DFT results

formula & symmetry & system & method & remark & result & expt. \\
\hline
silica (SiO$_2$) & C222$_1$, no. 20 & +4.5% uniaxial strain along [001] & r²SCAN+D3(BJ) & doubtful: the cell's symmetry or starting geometry may have kept it from a lower structure; without LO-TO splitting & highest zone-center phonon frequency 1267 cm-1 & unstrained SiO2 (rutile (stishovite), P42/mnm): highest zone-centre phonon = 967 cm⁻¹ (Raman scattering) \\
In1 P1 S4 & I$\bar{4}$, no. 82 & - & r²SCAN & - & volume 24.9 Å³/atom & volume = 23.87 Å³/atom (diffraction) \\
LaSn2Ge2 & P-3m1 & on the lattice of LaGa2Ge2 & r²SCAN+SOC & - & density of states within about 0.2 eV of the Fermi level 0.556 states/eV per atom & - \\
Al4 Sc3 Sn4 Y1 & Cm, no. 8 & - & SevenNet-0 (machine-learned potential) & without LO-TO splitting & highest zone-center phonon frequency 269 cm-1 & - \\
B1 Ga3 N2 P2 & Pm, no. 6 & - & PET-OMat-S (machine-learned potential) & - & bulk modulus 120 GPa & - \\
Cd5SSe3Te & R3m & - & r²SCAN & - & volume 29.3 Å³/atom & - \\
Ir1 Mo1 Ni1 W1 & Fmmm, no. 69 & - & PBEsol+DMFT & - & largest lasting moment of a d shell in the paramagnet 0.101 μB; largest instantaneous moment of a d shell 1.742 μB; mass enhancement of the quasiparticles 1.185 & - \\
bismuth sulfobromide (BiSBr) & P2$_1$/m, no. 11 & - & HSE06+D3 & - & volume 32.0 Å³/atom & BiSBr (Pnma): volume = 26.00 Å³/atom (diffraction) \\
InAlSb2 & R3m & - & AM05 & - & volume 32.0 Å³/atom & - \\
Cd1 Hf5 & P4/mmm, no. 123 & - & PET-OMat-S (machine-learned potential) & - & highest zone-centre vibration of the computed cell 138.5 cm⁻¹ & - \\
Ag3Bi & Pmmn & - & MACE-MPA-0 (machine-learned potential) & - & volume 21.5 Å³/atom & - \\
1T-platinum disulfide & P$\bar{3}$m1, no. 164 & - & r²SCAN & - & calculated band gap 0.93 eV & band gap = 0.95 eV \\